Computed values

We ran hybrid DFT (HSE06) on SiP (space group I4mm) and found that its calculated band gap is 0.00 eV. When SiP (Cmc21) is measured, the band gap is 1.71 eV.
When InAl3V2Hf (space group Fmm2, #42) is calculated with DFT (r2SCAN), the calculated band gap is 0.00 eV.
We ran DD-r2SCANH on Cd2HgZn2Te5 (space group R3m) and found that its calculated band gap is 1.27 eV.
We ran HSE06+D3(BJ) on ordered Hf0.5Ti0.5Se2 (space group P2/m, #10) and found that its calculated band gap is 0.20 eV.
When CdHg3Zn2Se6 (space group P3m1) is calculated with DFT (PBEsol), the calculated band gap is 0.00 eV.
When TiRuCoGa (space group F-43m) (at 2 GPa) is calculated with BEEF-vdW, the calculated band gap is 0.00 eV.
When Zn3Se2S (space group Cmc21) is calculated with hybrid DFT (HSE06), the calculated band gap is 2.80 eV.
We ran DFT (PBEsol) on MgLiCsO2 (space group C2/m, #12) and found that its calculated band gap is 3.63 eV.
When 1T-titanium disulphide (space group P-3m1, #164) ([11-20]–[1-100] shear strain: +2.25%) is calculated with DFT (LDA), the calculated band gap is 0.00 eV. In the lab, unstrained TiS2 (C6, P-3m1) shows an optical gap of 0.7 eV (298 K, Ti1+xS2, x near 0).
When silver orthothiophosphate (space group P-43m, #215) (+1.5% (111) biaxial strain, out-of-plane dimension fixed) is calculated with SOGGA11, the calculated band gap is 0.98 eV. Experimentally, unstrained Ag3PS4 (Pmn21) has a band gap of 2.43 eV (powder, diffuse reflectance).
We ran optB88-vdW on CuNi7 (space group Fm-3m, #225) (in the Ni7Ag lattice) and found that its calculated band gap is 0.00 eV.
We ran hybrid DFT (HSE06) on Zn12Mn (space group Im-3, #204) and found that its calculated band gap is 0.00 eV.
When GaBr2I (space group P6_3/mmc, #194) is calculated with hybrid DFT (HSE06) (remark: doubtful: it relaxed to a cell whose proportions differ from the given one's by over 8%), the calculated band gap is 2.20 eV.
We ran TPSS on Pt2TiSe5Te (space group Cm, #8) (pressurized to 1.5 GPa) and found that its calculated band gap is 0.00 eV.
When ZnMgRb2STe2 (space group Cm, #8) (in the K2MgZnSTe2 lattice) is calculated with DFT (r2SCAN), the calculated band gap is 2.70 eV.
When AuIn2 (space group I4/mcm) is calculated with sX-LDA, the calculated band gap is 0.00 eV. Experiment gives AuIn2 (Fm-3m) a band gap of 0 eV (a metal, no gap).
We ran rVV10 on TeSe2 (space group C2/m, #12) (uniaxial [001] strain of +2%) (remark: doubtful: the gap is so narrow that the bands may be crossed or inverted) and found that its calculated band gap is 0.03 eV.
When SnCu2BeSeS3 (space group P1, #1) is calculated with hybrid DFT (HSE06), the calculated band gap is 1.68 eV.
When chalcopyrite silver indium disulfide (space group I-42d, #122) (-4.5% (001) biaxial strain) is calculated with B3PW91, the calculated band gap is 1.72 eV. As measured, unstrained AgInS2 (chalcopyrite, I-42d) has a band gap of 1.87 eV (300 K).
When GaCd2PN4 (space group Pmn2_1, #31) (in the Cd2InPN4 lattice) is calculated with hybrid DFT (HSE06), the calculated band gap is 1.68 eV.
We ran DSH on BaSi4O9 (space group C2, #5) and found that its calculated band gap is 8.27 eV.
When Ti3Si (space group I4/mmm) is calculated with hybrid DFT (HSE06), the calculated band gap is 0.00 eV.
We ran DFT (PBEsol) on Cd2SiS4 (space group I-42m) (+3% uniaxial strain along [100]) and found that its calculated band gap is 2.03 eV.
We ran DFT (LDA) on CrRh2 (space group P63/mmc) and found that its calculated band gap is 0.00 eV.
When Ta2PtPd (space group Cmmm) (+1.5% biaxial strain in the (001) plane, other dimensions held) is calculated with DFT (r2SCAN), the calculated band gap is 0.00 eV.
We ran r2SCAN+SOC on InMgCa (space group P4/nmm, #129) (pressurized to 4 GPa) and found that its calculated band gap is 0.00 eV.
We ran hybrid DFT (HSE06) on SnLa3O (space group Pm-3m, #221) (+1.6% (001) biaxial strain) and found that its calculated band gap is 0.00 eV.
We ran DFT (LDA) on RuSr2N2 (space group I4/mmm, #139) (in the Ba2RuN2 lattice) and found that its calculated band gap is 0.00 eV.
When ordered GaP0.8Sb0.2 (space group Imm2, #44) (+0.5% (100) biaxial strain) is calculated with DFT (PBEsol), the calculated band gap is 0.59 eV.
We ran HSEsol on BiSbAs2 (space group R3m, #160) (under uniaxial strain of +1% in the [1-100] direction, other dimensions fixed) and found that its calculated band gap is 0.00 eV.
When barium zinc oxide (space group P3_121, #152) (uniaxial [1-100] strain of -1%) is calculated with DFT (LDA), the calculated band gap is 2.33 eV.
When IrMoV2 (space group P4/mmm, #123) is calculated with HSE12s, the calculated band gap is 0.00 eV.